DFT-PBEsol run on LaRu2Ge2 (I4/mmm) finished: density of states within about 0.2 eV of the Fermi level = 0.461 states/eV per atom
DFT (r2SCAN) run on simple cubic Sn finished: density of states within about 0.4 eV of the Fermi level = 0.533 states/eV per atom
CHGNet 0.3.0 (machine-learned potential) run on Ir2RuW (Pmm2, #25) finished: volume = 14.7 Å³/atom
DFT-PBEsol run on ordered Ge0.25Si0.75O2 (P2/m, #10), -0.8% uniaxial strain along [100] finished: longest distance from Ge to its first shell of neighbours = 1.921 Å, mean transverse strain = 0.239 %
DFT-PBE run on PbH2 (Pnma, #62) finished: volume = 18.1 Å³/atom
GLLB-SC run on TiHfS2Se2 (C2, #5) finished: calculated smallest direct gap = 2.826 eV
hybrid DFT (HSE06) run on ZnHgCd3Se5 (Cc, #9) finished: calculated band gap = 1.28 eV
PBE+D3(BJ) run on AlB5P6 (Amm2, #38), at 2 GPa finished: lattice constant a = 6.495 Å, lattice constant b = 3.262 Å, lattice constant c = 17.45 Å, density = 2.398 g/cm³, mean distance to the nearest neighbour = 1.875 Å, shortest distance from B to its first shell of neighbours = 1.778 Å
DFT-PBEsol run on MgCoO2 (R-3m) finished: volume = 9.2 Å³/atom
PBE+U run on TiZrBa2O6 (P4/mmm, #123) finished: volume = 14.2 Å³/atom
DFT-PBE run on orthorhombic tridymite (SiO2) (C2221, #20), -1.5% uniaxial strain along [010] (remark: doubtful) finished: hole mass (harmonic mean over directions) = 2.170 m_e
PBE0 run on Ga2In2P3Sb (Cmm2, #35), Ima2 order finished: calculated band gap = 1.47 eV
DFT-PBE run on WMoS4, sheet, -0.75% biaxial strain in its plane finished: hole mass (harmonic mean over directions) = 0.516 m_e, energy relative to the unstrained cell = 1.773 meV/atom, mean in-plane stress, positive in tension = -1.307 N/m
DFT-PBE run on B2 IrAl (Pm-3m) finished: longitudinal speed of sound in a polycrystal = 5.245 km/s, transverse speed of sound in a polycrystal = 2.675 km/s, elastic Debye temperature = 372.2 K
DFT (r2SCAN) run on MnSb2F8 (P21/c, #14) finished: largest spin moment on one atom = 4.630 μB
SevenNet-0 (machine-learned potential) run on ordered Sc0.5Al0.5N (P3m1, #156), on the lattice of InAlN2 finished: elastic constant C44 = 50.57 GPa, Poisson's ratio (Hill average) = 0.288, longitudinal speed of sound in a polycrystal = 8.174 km/s, transverse speed of sound in a polycrystal = 4.462 km/s, elastic Debye temperature = 626.2 K
DFT-PBE run on CdPtGe2O4 (Cm) finished: density of states within about 0.2 eV of the Fermi level = 0.240 states/eV per atom
DFT-PBE run on Ru3LaSi2 (P6/mmm, #191), -1.6% biaxial strain in the (0001) plane finished: density of states within about 0.2 eV of the Fermi level = 1.036 states/eV per atom, energy relative to the unstrained cell = 6.210 meV/atom, mean in-plane stress, positive in tension = -3.535 GPa
vdW-DF-cx run on VGaTe4 (P-6m2, #187), on the lattice of AlVTe4 finished: density of states within about 0.2 eV of the Fermi level = 0.744 states/eV per atom, spin polarisation near the Fermi level = -23.45 %, largest spin moment on one atom = 0.751 μB
DFT-PBE run on Re3B (Cmcm), +2% uniaxial strain along [100], other dimensions held finished: density of states within about 0.2 eV of the Fermi level = 0.587 states/eV per atom, energy relative to the unstrained cell = 9.080 meV/atom, uniaxial stress, positive in tension = 11.02 GPa
PBE+D3(BJ)-ATM run on SiC (I-4m2, #119), -2% biaxial strain in the (001) plane finished: volume = 10.3 Å³/atom; vs experiment: unstrained SiC (R3m): volume = 10.35 Å³/atom (diffraction)
DFT (LDA) run on Cu2PBr (R3m) finished: density of states within about 0.2 eV of the Fermi level = 0.511 states/eV per atom, mean Fermi velocity = 4.356 10⁵ m/s
SevenNet-l3i5 (machine-learned potential) run on InSbTe3 (Amm2) finished: formation energy = -0.13 eV/atom
HSE06+D3(BJ) run on BiLiGe2O6 (P4/mmm, #123), at 12 GPa finished: calculated band gap = 3.04 eV
PET-OMat-S (machine-learned potential) run on Sn2Cu2AgNi3 (Pmm2, #25) finished: bulk modulus = 125 GPa
DFT-PBEsol run on SnPtY2O6 (R-3, #148) finished: density of states within about 0.2 eV of the Fermi level = 0.548 states/eV per atom
PET-OMat-S (machine-learned potential) run on In2B2AsSb3 (Pmm2, #25) (remark: doubtful: it relaxed to a cell whose proportions differ from the given one's by over 8%) finished: lowest optical phonon at the zone centre (negative if imaginary) = 26.32 cm⁻¹
DFT-PBEsol run on ZrLa2BaO6 (P21/c, #14) finished: volume = 16.8 Å³/atom
DFT (r2SCAN) run on Co8RuPd (P2/m, #10), -2% biaxial strain in the (010) plane finished: calculated band gap = 0.00 eV
DFT-PBE run on Sn2Ge2P2IBr, free-standing 2D crystal, +1.5% biaxial strain in its plane (remark: doubtful) finished: ionization energy = 5.31 eV
GFN1-xTB (tight binding) run on MoW3S4Se4 (Cm, #8) finished: calculated smallest direct gap = 1.639 eV
PBE0 run on ZnTe (F-43m, #216) finished: calculated band gap = 3.09 eV; vs experiment: band gap = 2.3 eV (300 K)